Formula	Space group	Functional	Result	measured
Y2Ga2AlSi	P-6m2	r²SCAN	phonon-limited resistivity at 300 K along the best direction in r2SCAN 16.53 μΩ cm; ratio of the highest to the lowest resistivity by direction in r2SCAN 1.99; phonon-limited resistivity at 77 K by Ziman's formula in r2SCAN 2.98 μΩ cm; rise of the phonon-limited resistivity with temperature at 300 K in r2SCAN 0.37 % per K; Drude lifetime of the electrons at 300 K in r2SCAN 13.0 fs; plasma energy in r2SCAN 4.36 eV	-
ThTe	Pm-3m	r²SCAN	phonon-limited resistivity at 300 K along the best direction in r2SCAN 8.54 μΩ cm; ratio of the highest to the lowest resistivity by direction in r2SCAN 1; phonon-limited resistivity at 77 K by Ziman's formula in r2SCAN 1.68 μΩ cm; rise of the phonon-limited resistivity with temperature at 300 K in r2SCAN 0.35 % per K; Drude lifetime of the electrons at 300 K in r2SCAN 30.9 fs; plasma energy in r2SCAN 4.31 eV	-
NaLiAu	Fmmm	r²SCAN	phonon-limited resistivity at 300 K along the best direction in r2SCAN 3.21 μΩ cm; ratio of the highest to the lowest resistivity by direction in r2SCAN 3.84; phonon-limited resistivity at 77 K by Ziman's formula in r2SCAN 1.11 μΩ cm; rise of the phonon-limited resistivity with temperature at 300 K in r2SCAN 0.362 % per K; Drude lifetime of the electrons at 300 K in r2SCAN 21.3 fs; plasma energy in r2SCAN 6.03 eV	-
BaAcPt₂Sb₂	P3̄m1	r²SCAN	phonon-limited resistivity at 300 K along the best direction in r2SCAN 19.08 μΩ cm; ratio of the highest to the lowest resistivity by direction in r2SCAN 84.76; phonon-limited resistivity at 77 K by Ziman's formula in r2SCAN 5.99 μΩ cm; rise of the phonon-limited resistivity with temperature at 300 K in r2SCAN 0.345 % per K; Drude lifetime of the electrons at 300 K in r2SCAN 15.3 fs; plasma energy in r2SCAN 3.35 eV	-
Rh₃InPbS₂	R3̄m	r²SCAN	phonon-limited resistivity at 300 K along the best direction in r2SCAN 63.10 μΩ cm	-
Y₂RuIn	P4/mmm	r²SCAN	phonon-limited resistivity at 300 K along the best direction in r2SCAN 12.82 μΩ cm	-
CaRuAsF	P4/nmm	r²SCAN	phonon-limited resistivity at 300 K along the best direction in r2SCAN 19.41 μΩ cm	-
Zr3As2S	R-3m	r²SCAN	phonon-limited resistivity at 300 K along the best direction in r2SCAN 38.76 μΩ cm; ratio of the highest to the lowest resistivity by direction in r2SCAN 1.53; phonon-limited resistivity at 77 K by Ziman's formula in r2SCAN 6.58 μΩ cm; rise of the phonon-limited resistivity with temperature at 300 K in r2SCAN 0.37 % per K; Drude lifetime of the electrons at 300 K in r2SCAN 12.6 fs; plasma energy in r2SCAN 2.97 eV	-
LiMgPdAl	F-43m	r²SCAN	phonon-limited resistivity at 300 K along the best direction in r2SCAN 5.53 μΩ cm; ratio of the highest to the lowest resistivity by direction in r2SCAN 1; phonon-limited resistivity at 77 K by Ziman's formula in r2SCAN 0.73 μΩ cm; rise of the phonon-limited resistivity with temperature at 300 K in r2SCAN 0.39 % per K; Drude lifetime of the electrons at 300 K in r2SCAN 14.8 fs; plasma energy in r2SCAN 7.72 eV	-
ZrGa₃	Pm3̄m	r²SCAN	phonon-limited resistivity at 300 K along the best direction in r2SCAN 13.85 μΩ cm; ratio of the highest to the lowest resistivity by direction in r2SCAN 1; phonon-limited resistivity at 77 K by Ziman's formula in r2SCAN 2.47 μΩ cm; rise of the phonon-limited resistivity with temperature at 300 K in r2SCAN 0.35 % per K; Drude lifetime of the electrons at 300 K in r2SCAN 6.0 fs; plasma energy in r2SCAN 7.70 eV	-
CoAlSb	F4̄3m	r²SCAN	phonon-limited resistivity at 300 K along the best direction in r2SCAN 10.13 μΩ cm; ratio of the highest to the lowest resistivity by direction in r2SCAN 1; phonon-limited resistivity at 77 K by Ziman's formula in r2SCAN 1.20 μΩ cm; rise of the phonon-limited resistivity with temperature at 300 K in r2SCAN 0.381 % per K; Drude lifetime of the electrons at 300 K in r2SCAN 16.1 fs; plasma energy in r2SCAN 5.48 eV	-
Mg2Pt4Si	I4/mmm	r²SCAN	phonon-limited resistivity at 300 K along the best direction in r2SCAN 5.40 μΩ cm; ratio of the highest to the lowest resistivity by direction in r2SCAN 1.13; phonon-limited resistivity at 77 K by Ziman's formula in r2SCAN 1.06 μΩ cm; rise of the phonon-limited resistivity with temperature at 300 K in r2SCAN 0.36 % per K; Drude lifetime of the electrons at 300 K in r2SCAN 19.0 fs; plasma energy in r2SCAN 6.63 eV	-
SrRuP	P4/nmm	r²SCAN	phonon-limited resistivity at 300 K along the best direction in r2SCAN 27.64 μΩ cm	-
KRh₂B₂	I4/mmm	r²SCAN	phonon-limited resistivity at 300 K along the best direction in r2SCAN 14.44 μΩ cm; ratio of the highest to the lowest resistivity by direction in r2SCAN 12.79; phonon-limited resistivity at 77 K by Ziman's formula 2.33 μΩ cm; rise of the phonon-limited resistivity with temperature at 300 K in r2SCAN 0.42 % per K; Drude lifetime of the electrons at 300 K in r2SCAN 15.2 fs; plasma energy in r2SCAN 3.93 eV	-
YbPd₂Ge₂	I4/mmm	r²SCAN	phonon-limited resistivity at 300 K along the best direction in r2SCAN 21.35 μΩ cm	-
HfBe₅	P6/mmm	r²SCAN	phonon-limited resistivity at 300 K along the best direction in r2SCAN 26.64 μΩ cm; ratio of the highest to the lowest resistivity by direction in r2SCAN 1.01; phonon-limited resistivity at 77 K by Ziman's formula 3.31 μΩ cm; rise of the phonon-limited resistivity with temperature at 300 K in r2SCAN 0.44 % per K; Drude lifetime of the electrons at 300 K in r2SCAN 12.4 fs; plasma energy in r2SCAN 3.84 eV	-
SrIr2GeSi	I4mm	r²SCAN	phonon-limited resistivity at 300 K along the best direction in r2SCAN 11.62 μΩ cm; ratio of the highest to the lowest resistivity by direction in r2SCAN 1.85; phonon-limited resistivity at 77 K by Ziman's formula 2.75 μΩ cm; rise of the phonon-limited resistivity with temperature at 300 K in r2SCAN 0.37 % per K; Drude lifetime of the electrons at 300 K in r2SCAN 17.6 fs; plasma energy in r2SCAN 4.07 eV	-
Nb₂BeBP	P6̄m2	r²SCAN	phonon-limited resistivity at 300 K along the best direction in r2SCAN 22.65 μΩ cm; ratio of the highest to the lowest resistivity by direction in r2SCAN 1.63; phonon-limited resistivity at 77 K by Ziman's formula in r2SCAN 2.17 μΩ cm; rise of the phonon-limited resistivity with temperature at 300 K 0.45 % per K; Drude lifetime of the electrons at 300 K in r2SCAN 29.2 fs; plasma energy in r2SCAN 2.34 eV	-
Y2PSe	R-3m	r²SCAN	phonon-limited resistivity at 300 K along the best direction in r2SCAN 16.24 μΩ cm; ratio of the highest to the lowest resistivity by direction in r2SCAN 1.5; phonon-limited resistivity at 77 K by Ziman's formula in r2SCAN 2.58 μΩ cm; rise of the phonon-limited resistivity with temperature at 300 K in r2SCAN 0.37 % per K; Drude lifetime of the electrons at 300 K in r2SCAN 12.8 fs; plasma energy in r2SCAN 4.58 eV	-
Ti₃Tc₂Ag₇	P4/mmm	r²SCAN	phonon-limited resistivity at 300 K along the best direction in r2SCAN 11.89 μΩ cm; ratio of the highest to the lowest resistivity by direction in r2SCAN 1.74; phonon-limited resistivity at 77 K by Ziman's formula in r2SCAN 2.19 μΩ cm; rise of the phonon-limited resistivity with temperature at 300 K in r2SCAN 0.365 % per K; Drude lifetime of the electrons at 300 K in r2SCAN 19.7 fs; plasma energy in r2SCAN 4.24 eV	-
C49 hafnium disilicide	Cmcm	r²SCAN	phonon-limited resistivity at 300 K along the best direction in r2SCAN 12.11 μΩ cm; ratio of the highest to the lowest resistivity by direction in r2SCAN 3.06; phonon-limited resistivity at 77 K by Ziman's formula in r2SCAN 1.77 μΩ cm; rise of the phonon-limited resistivity with temperature at 300 K 0.402 % per K; Drude lifetime of the electrons at 300 K in r2SCAN 18.5 fs; plasma energy in r2SCAN 3.97 eV	plasma energy 1.5 eV (Drude parameters from optical data collated by Nava et al.)
ZrZnGaAl	Pmmm	r²SCAN	phonon-limited resistivity at 300 K along the best direction in r2SCAN 6.69 μΩ cm; ratio of the highest to the lowest resistivity by direction in r2SCAN 1.14; phonon-limited resistivity at 77 K by Ziman's formula in r2SCAN 0.88 μΩ cm; rise of the phonon-limited resistivity with temperature at 300 K in r2SCAN 0.38 % per K; Drude lifetime of the electrons at 300 K in r2SCAN 20.8 fs; plasma energy in r2SCAN 5.74 eV	-
Sr2Pd4P3	I-4m2	r²SCAN	phonon-limited resistivity at 300 K along the best direction in r2SCAN 31.45 μΩ cm	-
AcGa2	P6/mmm	r²SCAN	phonon-limited resistivity at 300 K along the best direction in r2SCAN 45.84 μΩ cm; ratio of the highest to the lowest resistivity by direction in r2SCAN 1.74; phonon-limited resistivity at 77 K by Ziman's formula in r2SCAN 11.39 μΩ cm; rise of the phonon-limited resistivity with temperature at 300 K in r2SCAN 0.34 % per K; Drude lifetime of the electrons at 300 K in r2SCAN 6.3 fs; plasma energy in r2SCAN 3.80 eV	-
LuCuSi	P-6m2	r²SCAN	phonon-limited resistivity at 300 K along the best direction in r2SCAN 24.56 μΩ cm; ratio of the highest to the lowest resistivity by direction in r2SCAN 1.34; phonon-limited resistivity at 77 K by Ziman's formula in r2SCAN 5.53 μΩ cm; rise of the phonon-limited resistivity with temperature at 300 K in r2SCAN 0.36 % per K; Drude lifetime of the electrons at 300 K in r2SCAN 5.5 fs; plasma energy in r2SCAN 5.51 eV	-
Sc₂InH₂	I4/mmm	r²SCAN	phonon-limited resistivity at 300 K along the best direction in r2SCAN 16.38 μΩ cm; ratio of the highest to the lowest resistivity by direction in r2SCAN 2.52; phonon-limited resistivity at 77 K by Ziman's formula in r2SCAN 3.39 μΩ cm; rise of the phonon-limited resistivity with temperature at 300 K in r2SCAN 0.379 % per K; Drude lifetime of the electrons at 300 K 17.1 fs; plasma energy in r2SCAN 3.74 eV	-
NiAl₂	Fm3̄m	r²SCAN	phonon-limited resistivity at 300 K along the best direction in r2SCAN 5.48 μΩ cm; ratio of the highest to the lowest resistivity by direction in r2SCAN 1; phonon-limited resistivity at 77 K by Ziman's formula 0.56 μΩ cm; rise of the phonon-limited resistivity with temperature at 300 K in r2SCAN 0.39 % per K; Drude lifetime of the electrons at 300 K in r2SCAN 13.6 fs; plasma energy in r2SCAN 8.09 eV	-
AcPtSi₃	I4mm	r²SCAN	phonon-limited resistivity at 300 K along the best direction in r2SCAN 14.01 μΩ cm; ratio of the highest to the lowest resistivity by direction in r2SCAN 2.87; phonon-limited resistivity at 77 K by Ziman's formula in r2SCAN 2.12 μΩ cm; rise of the phonon-limited resistivity with temperature at 300 K in r2SCAN 0.39 % per K; Drude lifetime of the electrons at 300 K in r2SCAN 12.0 fs; plasma energy in r2SCAN 4.77 eV	-
LiCa2Pt2	Immm	r²SCAN	phonon-limited resistivity at 300 K along the best direction in r2SCAN 4.89 μΩ cm; ratio of the highest to the lowest resistivity by direction in r2SCAN 2.48; phonon-limited resistivity at 77 K by Ziman's formula in r2SCAN 1.46 μΩ cm; rise of the phonon-limited resistivity with temperature at 300 K in r2SCAN 0.36 % per K; Drude lifetime of the electrons at 300 K 25.5 fs; plasma energy in r2SCAN 4.92 eV	-
SrPdSi3	I4mm	r²SCAN	phonon-limited resistivity at 300 K along the best direction in r2SCAN 18.73 μΩ cm; ratio of the highest to the lowest resistivity by direction in r2SCAN 2.03; phonon-limited resistivity at 77 K by Ziman's formula in r2SCAN 2.89 μΩ cm; rise of the phonon-limited resistivity with temperature at 300 K 0.381 % per K; Drude lifetime of the electrons at 300 K in r2SCAN 7.9 fs; plasma energy in r2SCAN 5.25 eV	-
Sc₃AlN	Pm3̄m	r²SCAN	phonon-limited resistivity at 300 K along the best direction in r2SCAN 22.65 μΩ cm; ratio of the highest to the lowest resistivity by direction in r2SCAN 1; phonon-limited resistivity at 77 K by Ziman's formula in r2SCAN 1.74 μΩ cm; rise of the phonon-limited resistivity with temperature at 300 K in r2SCAN 0.42 % per K; Drude lifetime of the electrons at 300 K in r2SCAN 22.5 fs; plasma energy in r2SCAN 3.10 eV	-
CsCl-type HoZn	-	r²SCAN	phonon-limited resistivity at 300 K along the best direction in r2SCAN 45.24 μΩ cm; ratio of the highest to the lowest resistivity by direction in r2SCAN 1; phonon-limited resistivity at 77 K by Ziman's formula 8.90 μΩ cm; rise of the phonon-limited resistivity with temperature at 300 K in r2SCAN 0.347 % per K; Drude lifetime of the electrons at 300 K in r2SCAN 5.2 fs; plasma energy in r2SCAN 4.54 eV	-